DFT results

AM05 predicts that Na2ZnSiS4 [#82] (at the lattice parameters of Na2ZnSiSe4) has a calculated band gap of 2.66 eV. optPBE-vdW gives Ca2Pd3Si [#166] (+2% equibiaxial strain in (11-20), other strain components zero) a calculated band gap of 0.00 eV. PBEsol gives molybdenum monoarsenide [#187] a calculated band gap of 0.00 eV. In experiments on GaAl2N3 (alloy, P63mc), the band gap is 4.87 eV (film, optical transmittance and reflectance). HSE06 gives GaAl2N3 [#44] a calculated band gap of 4.51 eV. HSE06 predicts that Ca2PbWO6 [#12] has a calculated band gap of 2.71 eV. LDA predicts that HfNbPd [#129] has a calculated band gap of 0.00 eV. PBEsol gives ordered Sn0.5Ge0.5S0.25Se0.75 [#160] ([11-20] axis strained uniaxially by +1.5%) (remark: doubtful: it relaxed to a cell whose proportions differ from the given one's by over 8%) a calculated band gap of 0.00 eV. HSE06 gives tetrapalladium sulfide [#114] a calculated band gap of 0.00 eV. As measured, unstrained AgAlO2 (3-layer polytype, R-3m) has a band gap of 3.2 eV (powder, diffuse reflectance). r2SCAN gives delafossite AgAlO2 [R-3m] (-0.5% biaxial strain in the (0001) plane) a calculated band gap of 1.86 eV. Experiment gives unstrained K2HgSnSe4 (tetragonal) a band gap of 2.01 eV. r²SCAN+rVV10 predicts that K2HgSnSe4 [I-42m] (+3% biaxial strain in the (001) plane, other dimensions held) has a calculated band gap of 1.95 eV. r²SCAN+rVV10 gives ordered Mg0.25Zn0.25Cd0.5S0.5Se0.5 [#6] a calculated band gap of 1.59 eV. r²SCAN0 predicts that TaMnCoAl [F-43m] (at 4.5 GPa) has a calculated band gap of 2.45 eV. When unstrained BN (hexagonal, P63/mmc) is measured, the band gap is 6.4 eV (approximate). HSE06 gives BN [Fmm2] (+6.75% shear strain between [001] and [100]) a calculated band gap of 4.65 eV. rMS-RPBEl gives VW2CN2 [#38] (at the lattice parameters of NbW2CN2) a calculated band gap of 0.00 eV. r²SCAN+rVV10 predicts that MgNi3S4 [#215] (at the lattice parameters of MnNi3S4) has a calculated band gap of 0.00 eV. HSE06+D3(BJ) predicts that W2MoS3Se3 [#8] has a calculated band gap of 1.48 eV.